DFT results

GaAlNP (P3m1, no. 156), (0001) plane strained biaxially by -3%; PET-OMat-S+D3(BJ) (machine-learned potential) (remark: without LO-TO splitting); highest Γ-point phonon frequency: 682 cm^-1
WS$_{2}$ (tungsten disulfide) (P6$_{3}$/mmc, no. 194), uniaxially strained by +4.5% along [1$\bar{1}$00], zero transverse strain; PBE+D3(BJ) (remark: without LO-TO splitting); highest Γ-point phonon frequency: 427 cm^-1; vs experimental value: unstrained WS2 (P63/mmc): highest zone-centre phonon 438.3 cm⁻¹ (powder, 300 K, infrared reflectance)
WMoSeS2Te, sheet, +0.8% uniaxial strain along a shortest lattice vector; GGA-PBEsol (remark: doubtful); EA: 4.51 eV
ZrMoS$_{4}$ (P$\bar{6}$m2, no. 187); PBE+D3(BJ); density ρ: 4.533 g/cm3; mean nearest-neighbour (NN) spacing: 2.483 Å; length of lattice vector a: 3.335 Å; cell parameter along the c axis: 12.00 Å; average distance from the Zr site to its 6 nearest neighbors: 2.522 Å
InGaO$_{3}$ (R3c, no. 161); SevenNet-l3i5 (machine-learned potential); V/N: 11.5 Å3/atom; vs experimental value: InGaO3 (P63/mmc): volume 11.42 Å³/atom (diffraction)
CoPd2Ni3 (Amm2), -3.6% biaxial strain in the (001) plane; EAM (force field); V/N: 12.2 Å3/atom
Nb$_{2}$O$_{5}$ (niobium pentoxide) (I4/mmm, no. 139); HSE06@PBE; calculated min. direct gap: 2.897 eV; vs experimental value: Nb2O5 (orthorhombic, Pbam): band gap 3.5 eV
FeHf$_{2}$NbO$_{8}$ (Cmm2, no. 35); LDA (remark: doubtful); m$_{h}$* (harmonic average over directions): 1.935 m0
ScLaBiFeO$_{6}$ (R3, no. 146), under uniaxial strain of +0.75% in the [0001] direction; GGA-PBEsol (remark: not the ground state); V/N: 12.8 Å3/atom
Co$_{2}$Ag (I4/mmm, no. 139); EAM (force field); V/N: 13.3 Å3/atom
PbCuH$_{4}$ (P4/mmm, no. 123); MACE-MPA-0 (machine-learned potential) (remark: doubtful: it relaxed to a cell whose proportions differ from the given one's by over 8%); V/N: 12.0 Å3/atom
ordered In$_{0.5}$Ga$_{0.25}$Al$_{0.25}$N (I$\bar{4}$, no. 82), under biaxial strain of +3% in the (001) plane, other dimensions fixed; GGA-PBEsol (remark: doubtful); static dielectric constant κ: 13.5